Zn6S3Se2Te (P3m1), +1.5% biaxial strain in the (0001) plane, other dimensions held by DFT (r2SCAN) (remark: without LO-TO splitting) → top zone-centre optical mode 322 cm-1
MgRhZr2 (#99) by MACE-MPA-0 (machine-learned potential) (remark: without LO-TO splitting) → top zone-centre optical mode 235 cm-1
Ca2Cd3Se4Te (#8), +2.25% uniaxial strain along [100] by DFT (r2SCAN) (remark: without LO-TO splitting) → top zone-centre optical mode 205 cm-1
alpha-nitrogen (N) by HSE06+D3 (remark: without LO-TO splitting) → top zone-centre optical mode 2557 cm-1; vs observed: highest zone-centre phonon = 2328 cm⁻¹ (Raman)
Ge7Si (#115), at 4 GPa by DFT (r2SCAN) (remark: without LO-TO splitting) → top zone-centre optical mode 419 cm-1
Ca2AgAu4Sb3 (P-4m2) by PET-MAD-S 1.6 (machine-learned potential) (remark: without LO-TO splitting) → top zone-centre optical mode 196 cm-1
GeS3Se3Sn2 (#156) by rVV10 (remark: without LO-TO splitting) → top zone-centre optical mode 310 cm-1
CdPRb (#194) by hybrid DFT (HSE06) (remark: without LO-TO splitting) → top zone-centre optical mode 271 cm-1
Cs4SeS5 (Cm) by DFT (PBEsol) (remark: without LO-TO splitting) → top zone-centre optical mode 453 cm-1
ZrSe2 (R-3m) by rVV10 (remark: without LO-TO splitting) → top zone-centre optical mode 232 cm-1
NiCu2Sn2 (P-6m2) by hybrid DFT (HSE06) (remark: without LO-TO splitting) → top zone-centre optical mode 238 cm-1
CuPt2Zn (I-4m2) by DFT (PBEsol) (remark: without LO-TO splitting) → top zone-centre optical mode 200 cm-1
Ra3CaO4 (Cmmm) by DFT (r2SCAN) (remark: without LO-TO splitting) → top zone-centre optical mode 427 cm-1
BaNi3 (#166), -2% uniaxial strain along [0001] by DFT (r2SCAN) (remark: without LO-TO splitting) → top zone-centre optical mode 261 cm-1
CuPtAg4 (C2/m) by PET-MAD-S 1.6 (machine-learned potential) (remark: without LO-TO splitting) → top zone-centre optical mode 193 cm-1
CNV2 (#38) by PET-OMat-S (machine-learned potential) (remark: without LO-TO splitting) → top zone-centre optical mode 727 cm-1